[r2SCAN+SOC] Te2Se [P6_3mc] (remark: The undoped crystal's own electrons and holes change the coefficient by 10 μV/K or more up to 10¹⁹ per cm³ at 600 K and up to 10²⁰ at 900 K, and the second set's often at heavier doping and lower temperature too. Those values, of which some even have their sign reversed, hang on the gap, and on giving electrons and holes the same relaxation time. r2SCAN usually makes a gap too narrow. HSE06 gives these bands a gap of 0.41 eV): 300 K conductivity-to-relaxation-time ratio (undoped) = 0.0061 ×10¹⁸ per Ω m s, 600 K conductivity-to-relaxation-time ratio (undoped) = 0.37 ×10¹⁸ per Ω m s, 900 K conductivity-to-relaxation-time ratio (undoped) = 1.9 ×10¹⁸ per Ω m s
[HSE06+SOC] TiSnO3 [P21/m], electrons: Seebeck coefficient at 900 K and a carrier concentration of 1e+18 cm⁻³ = -848 μV/K, Seebeck coefficient at 900 K and a carrier concentration of 1e+19 cm⁻³ = -650 μV/K, Seebeck coefficient at 900 K and a carrier concentration of 1e+20 cm⁻³ = -452 μV/K, Seebeck coefficient at 900 K and a carrier concentration of 1e+21 cm⁻³ = -255 μV/K
[HSE06+SOC] TaBiBa2O6 [R-3], electrons: Seebeck coefficient at 300 K and a carrier concentration of 1e+18 cm⁻³ = -512 μV/K, Seebeck coefficient at 300 K and a carrier concentration of 1e+19 cm⁻³ = -317 μV/K, Seebeck coefficient at 300 K and a carrier concentration of 1e+20 cm⁻³ = -144 μV/K, Seebeck coefficient at 300 K and a carrier concentration of 1e+21 cm⁻³ = -50 μV/K
[DFT-r2SCAN] Ac2O2Se [P-3m1], calculated at 300 K: phonon thermal conductivity along the a axis = 11 W/(m K), LTC along the b-axis = 11 W/(m K), κ_lat (c axis) = 7.4 W/(m K)
[PBEsol+SOC] ZrHg3 [Pm-3m]: energy below which phonons contribute half of the electrical resistivity at 77 K = 7.3 meV
[r2SCAN+SOC] Sr2Te3O8 [C2/c], holes (remark: The holes are so heavy that they may hop rather than move in bands, which the calculation assumes): Seebeck coefficient at 300 K and a carrier concentration of 1e+18 cm⁻³ = 770 μV/K, Seebeck coefficient at 300 K and a carrier concentration of 1e+19 cm⁻³ = 572 μV/K, Seebeck coefficient at 300 K and a carrier concentration of 1e+20 cm⁻³ = 372 μV/K, Seebeck coefficient at 300 K and a carrier concentration of 1e+21 cm⁻³ = 165 μV/K
[DFT-r2SCAN] copper oxoselenite [P2_1/c], calculated at 600 K: 50% thermal conductivity accumulation frequency = 43 cm-1, 90% thermal conductivity accumulation frequency = 184 cm-1
[DFT-r2SCAN] Ag2SiS3 [P2_1/c]: u_rms(Ag) along a at 298 K = 0.177 angstrom, Ag rms displacement from equilibrium along b, ⟨u_b²⟩^(1/2), at 298 K = 0.170 angstrom, rms displacement of Ag along c at 298 K = 0.228 angstrom, u_rms(Si) along a at 298 K = 0.111 angstrom, Si rms displacement from equilibrium along b, ⟨u_b²⟩^(1/2), at 298 K = 0.109 angstrom, rms displacement of Si along c at 298 K = 0.123 angstrom
[DFT-r2SCAN] TiRhAs [F-43m]: maximum longitudinal piezoelectric modulus e = 0.50 C/m2, highest longitudinal piezoelectric charge constant d = 3.3 pC/N, highest shear-mode piezoelectric charge coefficient = 5.7 pC/N, magnitude of the hydrostatic piezoelectric coefficient dh = 0.0 pC/N, piezoelectric voltage constant g33 maximized over crystal orientation = 14.8 mV m/N, largest electromechanical coupling k_t² = 0.4 %
[DFT-r2SCAN] anti-NiAs-type niobium(III) nitride: ωp (E ∥ a) = 2.9 eV, ωp (E ∥ c) = 3.5 eV; vs measured: NbN (Fm-3m): plasma energy = 10.6 eV (film, ellipsometry), plasma energy = 7.17 eV (film, 295 K, Drude-Lorentz fit to published optical spectra)
[DFT-r2SCAN] AgLa3SiSe7 [P6_3], calculated at 300 K: cubic anharmonicity of the forces at classical thermal amplitudes as a percentage of the harmonic term = 18, four-phonon scattering as a percentage of all scattering of heat-carrying phonons = 8, percent of lattice heat conduction due to interband phonon tunneling = 13
[DFT-r2SCAN] Cs3Al2F9 [P63/mmc], at 300 K: 50% thermal conductivity accumulation frequency = 33 cm-1, 90% thermal conductivity accumulation frequency = 323 cm-1
[DFT-r2SCAN] SnRhCuS4 [Imma], calculated at 300 K: 50% thermal conductivity accumulation frequency at 100 nm grain size = 61 cm-1, 90% thermal conductivity accumulation frequency at 100 nm grain size = 157 cm-1
[r2SCAN+SOC] InAuTe2 [I-42m], electrons: maximum PF/τ at 300 K = 5.7 ×10¹⁰ W/(m K² s), maximum PF/τ at 600 K = 18 ×10¹⁰ W/(m K² s), maximum PF/τ at 900 K = 31 ×10¹⁰ W/(m K² s)
[r2SCAN+rVV10] Bi8Se9 [R-3m]: DOS at EF with SOC = 0.09 per eV per atom
[DFT-r2SCAN] Lu4Ba3O9 [R3]: √⟨u²⟩ per Cartesian component for Ba at 0 K = 0.042 angstrom, √⟨u²⟩ per Cartesian component for Lu at 0 K = 0.029 angstrom, √⟨u²⟩ per Cartesian component for O at 0 K = 0.062 angstrom
[r2SCAN and HSE06] AgAlCr4Se8 [F-43m]: elastic stiffness C11 = 107 GPa, elastic stiffness C12 = 60.4 GPa, elastic stiffness C44 = 36.8 GPa
[r2SCAN+SOC] MoYN3 [P2_1/m]: 900 K conductivity-to-relaxation-time ratio (undoped) = 0.00078 ×10¹⁸ per Ω m s
[r2SCAN+U] FeNa3O3 [P2_1/c]: nearest-neighbour bond length d(Fe–O) = 1.86 angstrom, nearest-neighbour bond length d(Na–O) = 2.28 angstrom
[r2SCAN+rVV10] Bi3AsS6 [P2_1/m]: calculated band gap = 0.68 eV
[r2SCAN+U and HSE06] CoZnCa3O6 [C2/c]: electronic dielectric constant = 4.48, ionic part of the relative permittivity = 9.97, refr. index = 2.12, birefringence magnitude = 0.140, below-bandgap Fresnel reflectance = 0.128, electronic polarizability αe = 16.0 Å³ per formula unit
[DFT-r2SCAN] La2MgRhO6 [P21/c]: frequency-pressure slope of the highest phonon mode = 7.1 cm-1/GPa, Gruneisen parameter of the highest phonon mode = 1.64, lowest mode Grüneisen constant from 50 cm-1 upwards = -1.62, K0 = 155 GPa
[r2SCAN+SOC] In3BiS4 [Cc] (remark: The undoped crystal's own electrons and holes change the coefficient by 10 μV/K or more up to 10¹⁸ per cm³ at 600 K and up to 10¹⁹ at 900 K, and the second set's often at heavier doping and lower temperature too. Those values, of which some even have their sign reversed, hang on the gap, and on giving electrons and holes the same relaxation time. r2SCAN usually makes a gap too narrow. HSE06 gives these bands a gap of 1.05 eV): intrinsic σ/τ along the most conductive axis at 600 K = 0.0039 ×10¹⁸ per Ω m s, intrinsic σ/τ along the most conductive axis at 900 K = 0.089 ×10¹⁸ per Ω m s, second-largest principal value of intrinsic σ/τ at 600 K = 0.0022 ×10¹⁸ per Ω m s, second-largest principal value of intrinsic σ/τ at 900 K = 0.051 ×10¹⁸ per Ω m s, undoped electrical conductivity normalised by relaxation time τ (third principal axis, 600 K) = 0.0021 ×10¹⁸ per Ω m s, undoped electrical conductivity normalised by relaxation time τ (third principal axis, 900 K) = 0.048 ×10¹⁸ per Ω m s
[DFT-r2SCAN] SnHf3Sr4O12 [P-1]: largest ωLO among the polar modes = 717 cm-1